{"compound": "La2FeRuSi2", "space_group": "P-4m2", "method": "r2SCAN", "maximum sphere-projected spin moment [μ_B]": 1.15}
{"compound": "V2Pd5Pt4", "space_group": "P2/m", "method": "r2SCAN", "maximum sphere-projected spin moment [μ_B]": 0.89}
{"compound": "Cd2CoBr6", "space_group": "P-31m", "method": "r²SCAN+U+rVV10", "maximum sphere-projected spin moment [μ_B]": 2.68}
{"compound": "Na3FeIn2O6", "space_group": "C2/m", "method": "r²SCAN+U", "maximum sphere-projected spin moment [μ_B]": 4.05}
{"compound": "Mg14FeCrO16", "space_group": "Pmmm", "method": "r²SCAN+U", "maximum sphere-projected spin moment [μ_B]": 3.43}
{"compound": "Sr5Co", "space_group": "Pnma", "method": "r2SCAN", "maximum sphere-projected spin moment [μ_B]": 1.96, "energy of the lowest competing magnetic order relative to the lowest altermagnetic order [meV per magnetic atom]": -54}
{"compound": "Ni3Te2Se4", "space_group": "C2/m", "method": "r2SCAN", "maximum sphere-projected spin moment [μ_B]": 1.02}
{"compound": "Na2TlOsBr8", "space_group": "P2/m", "method": "r²SCAN+rVV10", "maximum sphere-projected spin moment [μ_B]": 0.73}
{"compound": "Fe2Rh3Ir4", "space_group": "C2/m", "method": "r2SCAN", "maximum sphere-projected spin moment [μ_B]": 3.29}
{"compound": "CuNi2Ge4O12", "space_group": "P-1", "method": "r²SCAN+U", "maximum sphere-projected spin moment [μ_B]": 1.43}
{"compound": "ScNb3Mn8", "space_group": "Cm", "method": "r2SCAN", "maximum sphere-projected spin moment [μ_B]": 3.15}
{"compound": "Ra3IrO6", "space_group": "C2/m", "method": "r2SCAN", "maximum sphere-projected spin moment [μ_B]": 1.19}
{"compound": "Mg15V", "space_group": "P-6m2", "method": "r2SCAN", "maximum sphere-projected spin moment [μ_B]": 3.08}
{"compound": "La3Co2Ni4", "space_group": "C2/m", "method": "r2SCAN", "maximum sphere-projected spin moment [μ_B]": 1.63}
{"compound": "MnSc2Se4", "space_group": "Fd-3m", "method": "r2SCAN", "maximum sphere-projected spin moment [μ_B]": 4.30, "lab value": "ordered moment = 3.57 μB (for Mn, 1.25 K, neutron powder diffraction)"}
{"compound": "Co3(P2O7)2", "space_group": "P21/c", "method": "r²SCAN+U", "maximum sphere-projected spin moment [μ_B]": 3.04, "average spin splitting within 1 eV below the valence band maximum [eV]": 0.012, "mean spin splitting ⟨ΔE_s⟩ of the empty bands (lowest 1 eV) [eV]": 0.003, "energy of the lowest competing magnetic order relative to the lowest altermagnetic order [meV per magnetic atom]": 4.1}
{"compound": "YCr2SiC", "space_group": "Cmcm", "method": "r2SCAN", "maximum sphere-projected spin moment [μ_B]": 1.86, "energy of the lowest competing magnetic order relative to the lowest altermagnetic order [meV per magnetic atom]": -196}
{"compound": "Tl2AcNpSe4", "space_group": "P2/m", "method": "r²SCAN+rVV10", "maximum sphere-projected spin moment [μ_B]": 3.73}
{"compound": "Na2UF6", "space_group": "P-3", "method": "r²SCAN+U", "maximum sphere-projected spin moment [μ_B]": 1.68}
{"compound": "Ti2CoAs", "space_group": "P21/m", "method": "r2SCAN", "maximum sphere-projected spin moment [μ_B]": 0.39}
{"compound": "Ti3Ni", "space_group": "Pm-3n", "method": "r2SCAN", "maximum sphere-projected spin moment [μ_B]": 0.37, "energy of the lowest competing magnetic order relative to the lowest altermagnetic order [meV per magnetic atom]": -2.7}
{"compound": "Rb2CoCrSe4", "space_group": "Fddd", "method": "r²SCAN+rVV10", "maximum sphere-projected spin moment [μ_B]": 2.25}
{"compound": "Li2Pb3NpSe6", "space_group": "C2/m", "method": "r²SCAN+rVV10", "maximum sphere-projected spin moment [μ_B]": 3.09}
{"compound": "LiTl2MnCl5", "space_group": "Cmc21", "method": "r²SCAN+U+rVV10", "maximum sphere-projected spin moment [μ_B]": 4.47, "average spin splitting within 1 eV below the valence band maximum [eV]": 0.011, "mean spin splitting ⟨ΔE_s⟩ of the empty bands (lowest 1 eV) [eV]": 0.005, "energy of the lowest competing magnetic order relative to the lowest altermagnetic order [meV per magnetic atom]": 0.0}